Computed values

crystal & symmetry & case & method & remark & result & lab value \\
\hline
Hg3PbTe4 & P-43m & - & r2SCAN meta-GGA & - & longitudinal speed of sound in a polycrystal 2.361 km/s; transverse speed of sound in a polycrystal 0.676 km/s; elastic Debye temperature 67.83 K & - \\
InGaO3 & P6_1 & -3% uniaxial strain along [0001], other dimensions held & HSE06 hybrid DFT & - & calculated band gap 3.69 eV & unstrained InGaO3 (β-Ga2O3 type, C2/m): band gap = 3.3 eV (approximate) \\
CrSe & Cmcm & - & r2SCAN meta-GGA & - & density of states within about 0.4 eV of the Fermi level 0.394 states/eV per atom; spin polarisation near the Fermi level 96.31 %; largest spin moment on one atom 3.894 μB & CrSe (phase not stated): ordered moment = 2.9 μB (for Cr, in the basal plane, only the component perpendicular to c; non-collinear umbrella structure, total moment is larger, neutron diffraction) \\
Ti4Pt5Pd & P4/mmm & - & PET-MAD-S 1.6 (machine-learned potential) & - & energy of formation -0.85 eV/atom & - \\
Hf2CrNi & P4/mmm & - & vdW-DF-C09 & - & net moment 0.28 μB/atom & - \\
TiCr5Ga2 & P-4m2 & - & r2SCAN meta-GGA & doubtful & mean distance to the nearest neighbour 2.323 Å & - \\
LiSc2NbO6 & R3 & - & r2SCAN meta-GGA & - & volume 11.6 Å³/atom & - \\
Mg6GeO8 & Fm-3m & +1.6% biaxial strain in the (001) plane & HSE06 hybrid DFT & - & calculated smallest direct gap 6.052 eV; energy relative to the unstrained cell 4.250 meV/atom; mean in-plane stress, positive in tension 4.417 GPa & - \\
LaAu2ScO4 & C2/m & - & HSE06 hybrid DFT & - & volume 16.5 Å³/atom & - \\
InSbS2 & P2/m & - & DFT (PBEsol) & - & calculated band gap 0.00 eV & - \\
PbMgSn3Se2Te3 & Amm2 & +1% biaxial strain in the (001) plane & DFT (PBEsol) & doubtful & energy relative to the unstrained cell 2.122 meV/atom & - \\
ordered Cd0.6Hg0.4S0.8Se0.2 & I-4m2 & - & v2-sregTM & - & mean electron mass 0.06 m_e & - \\
TaNbN & Cm & +1.5% biaxial strain in the (001) plane, other dimensions held & r2SCAN meta-GGA & - & density of states within about 0.2 eV of the Fermi level 0.350 states/eV per atom; mean in-plane stress, positive in tension 9.088 GPa & - \\
Mg2PtO4 & Cmmm & - & HSE06 hybrid DFT & - & calculated band gap 3.67 eV & - \\
MnGeN2 & R-3m & - & MN15-L & not the ground state & calculated band gap 0.00 eV & MnGeN2 (Pna21): band gap = 2.5 eV (powder, diffuse reflectance) \\
Ca2OsBiO6 & R-3 & -2% biaxial strain in the (0001) plane & r2SCAN meta-GGA & - & largest spin moment on one atom 2.140 μB; median energy of the optical transitions 5.226 eV; energy relative to the unstrained cell 10.56 meV/atom; mean in-plane stress, positive in tension -5.940 GPa & - \\
NaCuIn2Se4 & C2 & - & SevenNet-0+D3(BJ) (machine-learned potential) & - & energy relative to the I-42m order 2.689 meV/atom & - \\
ordered MgSe0.75S0.25 & P-43m & - & SevenNet-0 (machine-learned potential) & - & bulk modulus 48 GPa & - \\
Mn2SnPb3 & Fmm2 & +2.4% biaxial strain in the (001) plane & DFT (PBEsol) & - & volume 22.4 Å³/atom & - \\
TaAl5 & R32 & - & r2SCAN meta-GGA & - & density 5.481 g/cm³; mean distance to the nearest neighbour 2.738 Å; lattice constant a 4.995 Å; lattice constant c 13.29 Å; mean distance from the Ta site to its 12 nearest neighbours 2.822 Å & - \\
Cu2Al9 & P2_1/c & - & MN12-SX & - & calculated band gap 0.00 eV & - \\
Ru2RhAl3 & P4/mmm & - & r2SCAN meta-GGA & - & energy of formation -0.90 eV/atom & - \\
Nb3Cr2 & I4/mmm & - & r²SCAN+rVV10 & - & density of states within about 0.2 eV of the Fermi level 0.998 states/eV per atom & - \\
Li7TaO6 & R3 & +1% biaxial strain in the (10-10) plane & r2SCAN meta-GGA & - & calculated band gap 4.96 eV & - \\
Li2SnF6 & P321 & - & r2SCAN meta-GGA & - & lattice constant a 8.711 Å; lattice constant c 4.635 Å; density 4.032 g/cm³; mean distance to the nearest neighbour 1.961 Å; shortest distance from Sn to its first shell of neighbours 1.971 Å; longest distance from Sn to its first shell of neighbours 1.975 Å & - \\
V2Co3Pt & C2 & - & SOGGA11 & - & volume 12.7 Å³/atom & - \\
Ag2ZnO4 & Fd-3m & - & HSE12s & doubtful: a missing or small moment may come from starting with too little spin, or none & calculated band gap 0.00 eV & - \\
BaMgAg2Au3 & C2 & - & r²SCAN+SOC & - & energy of formation -0.44 eV/atom & - \\
Cu2SiSe3 & Cc & -2.4% biaxial strain in the (010) plane & N12-SX & - & calculated smallest direct gap 1.642 eV & - \\
BeO2 & Pa-3 & - & HSE06 hybrid DFT & - & energy of formation -1.44 eV/atom & - \\
Co2FeSi & Fm-3m & +3.6% shear strain between [001] and [110] & DFT-LDA & - & net moment 1.25 μB/atom & unstrained Co2FeSi (full Heusler L21, Fm-3m): saturation moment per atom = 1.488 μB \\
NaBaZnBi & F-43m & - & MACE-MPA-0 (machine-learned potential) & - & longitudinal speed of sound in a polycrystal 2.430 km/s; transverse speed of sound in a polycrystal 1.188 km/s; elastic Debye temperature 123.6 K & - \\